DFT results

compound  symmetry  case  method  remark  theoretical minimum direct energy gap [eV]  measured
AlIn₂O₆Sc  R3, no. 146  -  HSE03  -  4.381  -
Ga3AlN4  Cm  +2% biaxial strain in the (001) plane, other dimensions held  DFT-PBE  -  1.895  Ga3AlN4 (alloy, P63mc): band gap 3.95 eV (film, 106 nm, 300 K, spectroscopic ellipsometry)
AlGa₃P₃Sb  Pmm2, no. 25  in the Ga₃AlAs₃Sb lattice  r²SCAN+D3(BJ)  -  0.996  -
InGaP2  Cm  +0.75% uniaxial strain along [100]  PBE0@PBE  -  2.111  unstrained InGaP2 (alloy, F-43m): band gap 1.9 eV (295 K)
YInO3  R32  -  B3LYP  -  4.561  -
O₆Pb₂TiZr  P4/mmm, no. 123  -  r²SCANh  -  2.688  -
BaO₆SrTi₂  Pm, no. 6  +1.6% biaxial strain parallel to (100)  vdW-DF-cx  -  2.330  BaO6SrTi2 (alloy, Pm-3m): smallest direct gap 3.96 eV (film, optical transmittance)
GeBi4Te7  P-3m1  -  HSE06@PBE  -  0.647  band gap 0.21 eV (powder, temperature dependence of resistivity in the intrinsic region)
Zn4Te3S  P-43m  -2.4% biaxial strain in the (001) plane  DFT-PBE  -  1.111  -
polar orthorhombic HfO₂  Pca2₁, no. 29  -  DFT-PBE  -  4.617  HfO2 (phase not stated): smallest direct gap 5.9 eV
ClLiO₂S₂  Imm2, no. 44  -  PBEsol+D3(BJ)  -  2.003  -
ordered Li₀.₅K₀.₅Br  P4/mmm, no. 123  in the LiTlBr₂ lattice  HSE06@PBE  -  4.319  -
2H-CuInO2  P63/mmc  -3.6% biaxial strain in the (0001) plane, other dimensions held  WC  -  0.953  -
ordered Sn₀.₂₅Si₀.₇₅O₂  Immm, no. 71  -  PBE0@PBE  -  5.981  -
KLaO₆Zr₂  P4/mmm, no. 123  -  DFT-PBEsol  -  3.195  -
Te₅Tl₂  I4/m, no. 87  biaxially strained by +1.6% in the (110) plane, cell otherwise fixed  DFT-PBEsol  doubtful: the gap is so narrow that the bands may be crossed or inverted  0.063  -
AlAsGaSb  P3m1, no. 156  -  GW (G0W0@PBE)  -  0.715  -
antifluorite Na2Se  Fm-3m  -1% uniaxial strain along [001]  DFT-PBE  -  2.022  -
ordered Ga₀.₄Al₀.₆As  R3m, no. 160  -  DFT-HSE06  -  1.897  -
wurtzite TeZn  P6₃mc, no. 186  -  HSE06@PBE  -  1.922  TeZn (P63mc): band gap 2.3 eV (nanostructure, micro-photoluminescence of single nanowires at room temperature)
AgLiP₂S₆  C2, no. 5  -0.5% biaxial strain parallel to (010)  DFT-PBEsol  -  1.492  -
wurtzite CdTe  -  +2% biaxial strain parallel to (112̄0)  r²SCAN+D3(BJ)  -  1.087  CdTe (P63mc): band gap 1.47 eV (film, UV-Vis absorption)
CsSrCl3  Cmcm  +1.5% biaxial strain in the (100) plane, other dimensions held  HSE06@PBE  -  6.688  -
GeO₃Ti  P4mm, no. 99  -  GLLB-SC  -  3.909  -
AlB₅N₆  Amm2, no. 38  -  DFT (LDA)  -  2.926  -
Pb₄S₂SeTe  Pm, no. 6  +0.75% biaxial strain parallel to (100)  DFT (LDA)  doubtful: the gap is so narrow that the bands may be crossed or inverted  0.367  -
AlO₃Sc  R3m, no. 160  -2% uniaxial strain parallel to [112̄0]  rev-vdW-DF2  -  4.322  -
Cd₂MgSe₃  Cmc2₁, no. 36  -  HSEsol  -  2.067  -
Cd5S3Se2  I-4m2  -  DFT-PBEsol  -  0.713  -
CdSiCl6  -  sheet  HSE06+D3(BJ)  -  5.231  -
C  Fd-3m  -  GW (G0W0@PBEsol)  -  7.345  smallest direct gap 7.4 eV (diamond, single crystal, 300 K, type IIa, optical)
La3ScO6  Cm  on the lattice of La3YO6  DFT-r2SCAN  -  4.022  -